DFT results

PET-OMat-S (machine-learned potential) gives SnFe4Ti2C in P4/mmm a mean atomic volume of 12 Å³/atom.

PET-OMat-S (machine-learned potential) predicts that TaNbC2 in P-6m2 (+1% uniaxial strain along [11-20]) has a mean atomic volume of 13 Å³/atom.

PBEsol predicts that CoNi2Fe3 in P3m1 has a mean atomic volume of 11 Å³/atom.

rev-vdW-DF2 gives AgNaCl2 in P4/mmm a mean atomic volume of 22 Å³/atom.

GFN1-xTB (tight binding) gives In2GaAl4P7 in Imm2 (+1% biaxial strain in the (001) plane) a mean atomic volume of 23 Å³/atom.

PBE predicts that NbTiPb2O6 in P4/mmm (at 10 gigapascals) has a mean atomic volume of 12 Å³/atom.

PBEsol gives W3ZrSi2Ge2 in Pmm2 a mean atomic volume of 16 Å³/atom.

PBEsol gives cubic CaTiO3 in Pm-3m a mean atomic volume of 11 Å³/atom. When CaTiO3 (Pnma) is measured, the volume is 11.18 Å³/atom (diffraction).

PBEsol gives Sr2PbTiO6 in I4/m a mean atomic volume of 13 Å³/atom.

CHGNet 0.3.0 (machine-learned potential) predicts that HfZr2TiO8 in Pmm2 (at 3 GPa) has a mean atomic volume of 11 Å³/atom.

MACE-MPA-0 (machine-learned potential) gives chalcopyrite InAgSe2 in I-42d a mean atomic volume of 29 Å³/atom. In the lab, it shows a volume of 27.27 Å³/atom (diffraction).

CHGNet 0.3.0 (machine-learned potential) gives TiGeSi in Fdd2 (at 1.5 gigapascals) a mean atomic volume of 15 Å³/atom.

PET-MAD-S 1.6 (machine-learned potential) predicts that Sn2SiGeO8 in P1 ((010) biaxial strain, ε = +0.8%) has a mean atomic volume of 18 Å³/atom.

MACE-MPA-0 (machine-learned potential) predicts that PbSnBa2O6 in P4/mmm has a mean atomic volume of 16 Å³/atom.

MACE-MPA-0 (machine-learned potential) gives rutile-type MnF2 (remark: not the ground state) a mean atomic volume of 14 Å³/atom. In experiments on MnF2 (P42/mnm), the volume is 13.11 Å³/atom (diffraction).

MACE-MPA-0 (machine-learned potential) predicts that CdZn3S2Se2 in R3m (+1.2% biaxial strain in the (11-20) plane) has a mean atomic volume of 24 Å³/atom.